First-principles data

compound; space group; case; experimental value; functional; remark; result
Zn5HgSe3Te3; P3m1, #156; 0.5 GPa; -; r²SCAN; -; volume strain ε_V -0.940 %
Cs2PdTeO6; P-3m1, #164; -; -; r²SCAN; -; compression modulus 37 GPa
Pd5SnPb; P4/mmm, #123; -; -; r²SCAN; -; electronic density of states near the Fermi level (within about 0.2 eV) 0.242 states/eV per atom
Ag4SnBi; F-43m, #216; -; -; GGA-PBEsol; without LO-TO splitting; top zone-centre optical mode 223 cm⁻¹
MgMnSn; P4/nmm; spins alternating (001) planes; -; v2-sregTM; -; "electronic density of states near the Fermi level (within about 0.4 eV) 0.568 states/eV per atom; largest local spin magnetic moment μ_spin 2.480 μB"
Tl3SbBr6; Fm-3m, #225; -; -; r²SCAN; -; atomic volume 39.7 Å³ per atom
SnVS2Se2; P-3m1, #164; -; -; rVV10+SOC; -; magnetic moment per atom 0.17 μB per atom
RbF5; I41/amd; -; -; GGA-PBEsol; -; CBM effective mass 0.50 m_0
stannite-type Cu2CdSiTe4; -; (100) plane strained biaxially by -3%; -; r²SCAN; -; atomic volume 27.3 Å³ per atom
half-Heusler ErNiSb; -; (110) plane strained biaxially by +2%; -; PBEsol+DMFT; -; "maximum long-time d-shell magnetic moment in the paramagnetic phase 0.000 μB; highest instantaneous on-site magnetic moment of the d electrons 0.953 μB"
ScS2; P21/c; -; -; GGA-PBEsol; -; formation enthalpy -1.59 eV/atom
KAgH3; I4/mmm, #139; -; -; WC; -; formation enthalpy -0.04 eV/atom
MnP-type MoAs; -; ε_[010] = +0.75%, uniaxial; -; GGA-PBEsol; -; "electronic density of states near the Fermi level (within about 0.2 eV) 0.571 states/eV per atom; strain energy E_s 0.520 meV per atom; σ (uniaxial, tension positive) 1.332 GPa"
MnGa2Al6; P-62m, #189; P-62m-ordered, unlike-pair fraction 67%; -; SCAN; "not the ground state; doubtful: it includes the strain energy of another functional's geometry"; formation enthalpy 0.02 eV/atom
Mg2AsN3; Cmc2_1, #36; shear strain of +3.38% between the [100] and [001] directions; -; LAK; -; median optical transition energy E_med 9.076 eV
SrAu2P2; I4/mmm, #139; -; -; GGA-PBEsol; -; formation enthalpy -0.49 eV/atom
Fe3Co2PtNi2; Fmmm, #69; -; -; r²SCAN; doubtful: it relaxed to a cell whose proportions differ from the given one's by over 8%; formation enthalpy -0.13 eV/atom
ordered Hf0.75Ti0.25Te2; -; sheet; -; LDA; -; work function φ 5.06 eV
Y2CBrCl; P1; -; -; HSE06+D3; -; calculated E_gap 1.66 eV
C4H5NO4S; P-1; +4.5% biaxial strain in the (001) plane; -; HSE06+D3; -; longest N bond length in the first coordination shell 1.043 Å
CdInGaGeN4; I-4, #82; ε_[100] = -1%, uniaxial; -; GGA-PBEsol; -; calculated E_gap 0.62 eV
Pd5NiSi6; C2/m, #12; -; -; BEEF-vdW; doubtful: it includes the strain energy of another functional's geometry; formation enthalpy -0.18 eV/atom
Ta5RuGe2; P-4m2, #115; -; -; MACE-MPA-0 (machine-learned potential); without LO-TO splitting; top zone-centre optical mode 185 cm⁻¹
Mo15Co; Pm-3m, #221; uniaxially strained by +1.5% along [111], zero transverse strain; -; GGA-PBEsol; -; "electronic density of states near the Fermi level (within about 0.4 eV) 0.807 states/eV per atom; spin polarization P close to the Fermi level -3.69 %; largest local spin magnetic moment μ_spin 1.280 μB; strain energy E_s 3.944 meV per atom; σ (uniaxial, tension positive) 5.871 GPa"
BaSrAg2Te2F2; P4mm, #99; -; -; LDA; -; atomic volume 22.0 Å³ per atom
Sr2Cu2O5; Pbam, #55; -; -; GGA-PBEsol; -; atomic volume 12.1 Å³ per atom
V3Cr4; R-3; -; -; MACE-MPA-0 (machine-learned potential); -; "elastic constant C44 132.6 GPa; ν_VRH 0.331; longitudinal acoustic velocity (polycrystalline average) 7.358 km/s; polycrystalline shear wave velocity 3.701 km/s; Debye temperature derived from elastic moduli 534.1 K"
ordered W0.5Mo0.5Se2; P-6m2, #187; P-6m2-ordered, unlike-pair fraction 50%; -; HSE06+D3; -; energy per atom referenced to the P-6m2-ordered phase with 0% unlike pairs -1.889 meV per atom
Hf3PtS2Se6; P2/m; -1% uniaxial strain along [010]; -; rev-vdW-DF2; -; "strain energy E_s 0.983 meV per atom; σ (uniaxial, tension positive) -1.295 GPa"
NbW4Mo5; P4/mmm; +2% uniaxial strain along [001], other dimensions held; -; r²SCAN; -; calculated E_gap 0.00 eV
C5H4O3; P2_1/c, #14; -; volume = 9.97 Å³/atom (120 K, diffraction); HSE06+D3; -; atomic volume 9.9 Å³ per atom
Bi2SbTe3; P-3m1, #164; ε_[0001] = -3%, uniaxial; -; vdW-DF3-opt1; -; atomic volume 32.9 Å³ per atom